Simulation summary

We ran HSE on SiGeN₂O (P1, triclinic) (+1.5% isotropic strain within the (001) plane) and found that its V/N is 12.5 Å³/atom.

We ran PET-OMat-S (machine-learned potential) on AlLa₃S (Pm-3m, cubic) and found that its lowest q = 0 optical phonon frequency ν_opt (minus sign if imaginary) is 46.38 1/cm.

We ran MS0 on Mg3Pt2Au (P4/mmm) and found that its V/N is 15.8 Å³/atom.

We ran r²SCAN on In₂TlCsCl₄ (P2/m, monoclinic) and found that its computed E_g is 2.51 eV.

We ran PET-OMat-S (machine-learned potential) on InRh₃Mg₃ (R-3m, rhombohedral) and found that its incompressibility is 101 GPa.

Experiment gives unstrained In2Te3 (high-temperature, sphalerite, F-43m) a band gap of 1.04 eV (298 K). We ran HSE on In2Te3 (R-3c) (on the lattice of Sc2Te3) and found that its computed E_g is 0.00 eV.

When ZrTiNbAu (P4mm) is calculated with HSE, the V/N is 18.5 Å³/atom.

When InGa4As4Sb (Cm) is calculated with HSE, the electron effective mass m* is 0.04 m0.

We ran r²SCAN on Cs5CuAs2 (R-3m) and found that its mean high-frequency relative permittivity is 6.500 and its static refractive index n(0) averaged over directions is 2.549.

When Sn₃AgBa (I4mm, tetragonal) is calculated with r²SCAN, the D(E) averaged from about 0.2 eV below to about 0.2 eV above E_F is 0.248 states/eV per atom.

As measured, unstrained SiO2 (P42/mnm) has an optical gap of 8.75 eV (single crystal, 290 K, optical absorption threshold). We ran HSE on silicon dioxide (P2₁/c, monoclinic) (-1.6% isotropic strain within the (001) plane) and found that its computed minimum direct band gap is 7.601 eV.

When La₆SbAs₃Se₂ (C2, monoclinic) is calculated with r²SCAN, the lowest q = 0 optical phonon frequency ν_opt (minus sign if imaginary) is 82.06 1/cm.

When NbLa₂LiO₆ (P2₁/c, monoclinic) (-0.5% isotropic strain within the (001) plane) is calculated with HSE, the computed minimum direct band gap is 5.174 eV.

When Li₄OI₂ (I4/mmm, tetragonal) is calculated with WC (remark: doubtful), the hole effective mass m_h* harmonically averaged over directions is 1.586 m0.

We ran r²SCAN on In₄PAsSb₂ (Pmm2, orthorhombic) (remark: without LO-TO splitting) and found that its top zone-centre optical mode is 283 1/cm.

We ran optB88-vdW on Mo₅Ta₃ (Im-3m, cubic) and found that its D(E) averaged from about 0.2 eV below to about 0.2 eV above E_F is 0.515 states/eV per atom.